At the GW (G0W0@PBE) level, 3C-SiC [F-43m] shows a theoretical band gap of 2.22 eV. In experiments on it, the band gap is 2.2 eV (3C, 298 K). According to PBE, Ge1 Mg1 O2 [R-3m] (at the lattice parameters of MgGeN2) has a theoretical band gap of 0.68 eV. According to LDA (VWN), MoPt2-type VPt2 has a theoretical band gap of 0.00 eV. At the HSE06@PBE level, Ga1 Li1 O2 [I41/amd] shows a theoretical band gap of 5.07 eV. In the lab, Ga1 Li1 O2 (orthorhombic, Pna21) shows a band gap of 5.6 eV. According to PBE, Lu1 O4 V1 [I41/amd] (at the lattice parameters of LuPO4) has a theoretical band gap of 3.07 eV. Experiment gives unstrained Lu1 O4 V1 (I41/amd) a band gap of 3.76 eV (optical absorption). At the LDA level, C15 ScAl2 [Fd-3m] shows a theoretical band gap of 0.00 eV. Measurements on it find a band gap of 0 eV (C15 (Cu2Mg type), a metal, no gap). At the HSE06@PBE level, rock-salt KBr [Fm-3m] shows a theoretical band gap of 5.62 eV. In the lab, it shows a band gap of 7.4 eV. At the LDA level, Cu1 Ru1 [P-6m2] (at the lattice parameters of RuIr) shows a theoretical band gap of 0.00 eV. According to GW (G0W0@PBE), Ca2Si [Fm-3m] has a theoretical band gap of 1.08 eV. In experiments on Ca2Si (Pnma), the band gap is 0.9 eV (298 K). According to PBE0, Al4 As1 P3 [R3m] has a theoretical band gap of 2.68 eV. At the GW (G0W0@PBE) level, rock-salt NaCl [Fm-3m] (-0.8% uniaxial strain along [110]) shows a theoretical band gap of 8.06 eV. Measurements on unstrained NaCl (Fm-3m) find a band gap of 9.0 eV. According to SCAN, S1 Se1 Zn2 [P-4m2] has a theoretical band gap of 2.14 eV. According to r²SCAN, Al1 C1 Sc3 [Pm-3m] (at the lattice parameters of Ti3AlC) has a theoretical band gap of 0.00 eV. At the PBE0@PBE level, rock-salt BaTe (uniaxially strained by +1.5% along [001]) shows a theoretical band gap of 2.87 eV. At the HSE06 level, hexagonal diamond Si [P63/mmc] shows a theoretical band gap of 0.98 eV. As measured, Si (P63/mmc) has a band gap of 1.2 eV (4-layer polytype, optical transmission). At the PBE0 level, Cd1 Te1 ((001) in-plane biaxial strain of -2.4%) shows a theoretical band gap of 2.12 eV. In the lab, unstrained Cd1 Te1 (F-43m) shows a band gap of 1.5 eV (bulk). At the GLLB-SC level, GaAl3N4 [I-42m] shows a theoretical band gap of 5.47 eV. In the lab, Al0.75Ga0.25N (alloy, wurtzite, P63mc) shows a band gap of 5.25 eV (film, 300 K, deep-UV photoluminescence). According to LDA, cubic antiperovskite MgCNi3 ((001) in-plane biaxial strain of +1%) has a theoretical band gap of 0.00 eV. Experimentally, unstrained MgCNi3 (Pm-3m) has a band gap of 0 eV (a metal, no gap). At the r²SCAN level, ZrWAlC [P-6m2] shows a theoretical band gap of 0.00 eV. At the HSE06 level, wurtzite SiGe (ε_biax = +3.6% in the (0001) plane, all other strains zero) shows a theoretical band gap of 0.52 eV. As measured, Si0.5Ge0.5 (alloy, amorphous) has an optical gap of 1.45 eV (film, hydrogenated a-Si,Ge:H, about 50 at.% Ge, glow discharge, Tauc plot). At the HSEsol level, Hg1 Pb2 Te3 [P-3m1] shows a theoretical band gap of 0.00 eV. According to vdW-DF-cx, wurtzite BP [P63mc] (at 3 GPa) has a theoretical band gap of 1.02 eV. Experimentally, BP (adamantine, F-43m) at ambient pressure has a band gap of 2.0 eV (300 K). At the PBEsol level, Al2AsP [P-4m2] shows a theoretical band gap of 1.11 eV. According to GW (G0W0@PBEsol), ZrSiC2 [R3m] (+2.25% uniaxial strain along [0001]) has a theoretical band gap of 1.31 eV. According to PBE+D3, 2H-SnS2 [P-3m1] (+1.6% biaxial strain in the (0001) plane, other dimensions held) has a theoretical band gap of 1.03 eV. Measurements on unstrained SnS2 (P-3m1) find a band gap of 2.34 eV (indirect absorption edge at 5-300 K). At the LDA level, Mg3 O4 Sr1 [Pm-3m] shows a theoretical band gap of 2.00 eV. At the LDA level, NaTlO2 [R-3m] (-2% biaxial strain in the (0001) plane) shows a theoretical band gap of 0.64 eV. According to PBEsol, Br1 Cl1 H2 Sr2 [P4mm] has a theoretical band gap of 3.67 eV. At the GW (G0W0@PBE) level, ε-FeSi [P213] (at 4 GPa) (remark: doubtful) shows a theoretical band gap of 0.17 eV. Experiment gives FeSi (cubic, P213) at ambient pressure a band gap of 0.06 eV (single crystal, electrical resistivity). At the PBEsol level, Mo3 Nb1 [P4/mmm] shows a theoretical band gap of 0.00 eV. According to PBEsol, high-pressure rhombohedral KO3Cl (at the lattice parameters of KO3Br) has a theoretical band gap of 5.09 eV. Measurements on unstrained KO3Cl (P21/m) find a band gap of 8.0 eV (reflection and photoemission yield spectra). At the B3LYP level, Cs1 La1 S2 [R-3m] shows a theoretical band gap of 3.81 eV.